First-principles data

| formula | symmetry | method | cell volume per atom [Å3/atom] | lab value |
|---|---|---|---|---|
| BaSr4Ca5 | #123 | r²SCAN | 50.6 | - |
| Cs5AsS4Cl2 | Amm2 | r²SCAN+rVV10 | 38.6 | - |
| TiNi5Ge | #123 | r²SCAN | 12.1 | - |
| K4IBr2Cl | #74 | r²SCAN+rVV10 | 35.9 | - |
| LaAgGa2 | #63 | r²SCAN | 21.4 | - |
| Pt2SnS3 | #164 | r²SCAN | 19.5 | - |
| ScIrPtSn | #216 | r²SCAN | 17.2 | - |
| K2CeThTe4 | #10 | r²SCAN+rVV10 | 36.8 | - |
| BaSiAs2 | C2/c | r²SCAN+rVV10 | 27.0 | - |
| Hf6RuRh5 | Cmmm | r²SCAN | 17.1 | - |
| Na9GdGe4S12 | C2 | r²SCAN | 22.4 | - |
| RbKNaH3 | #11 | r²SCAN | 20.9 | - |
| TlPbCuBr4 | #11 | r²SCAN+rVV10 | 29.4 | - |
| FeIr6Ga5 | #71 | r²SCAN | 13.8 | - |
| C9H7Cl2NO | #2 | r²SCAN+rVV10 | 10.6 | volume 11.11 Å³/atom (183 K, diffraction) |
| Mg14NiVO16 | #123 | r²SCAN+U | 9.3 | - |
| Nb2B | #140 | r²SCAN | 13.7 | - |
| Ba6P2BrCl3 | #12 | r²SCAN+rVV10 | 33.7 | - |
| Rb2NaCrBr6 | #225 | r²SCAN+U+rVV10 | 30.2 | - |
| Zr3Zn2 | P4/mmm | r²SCAN | 19.4 | - |
| SrCaLa2Ir | #123 | r²SCAN | 38.0 | - |
| K2PtTeS | #44 | r²SCAN+rVV10 | 27.7 | - |
| Sr4P2Te | #227 | r²SCAN+rVV10 | 39.3 | - |
| BaSr2CoF8 | #10 | r²SCAN+U | 15.7 | - |
| NaAgPb2Cl6 | R3 | r²SCAN+rVV10 | 27.4 | - |
| C22H16O | P-1 | r²SCAN+rVV10 | 9.2 | - |
| Mg2Ni2RuZn5 | #127 | r²SCAN | 14.1 | - |
| AgMnBr5 | #1 | r²SCAN+U+rVV10 | 29.3 | - |
| Zr2ZnSb | #11 | r²SCAN | 20.7 | - |
| Sc6Ge2P3Se | #12 | r²SCAN | 19.8 | - |
| Sc4Pt2Ag3 | P-3m1 | r²SCAN | 18.9 | - |
| NiPt2Ge4 | #166 | r²SCAN | 16.6 | - |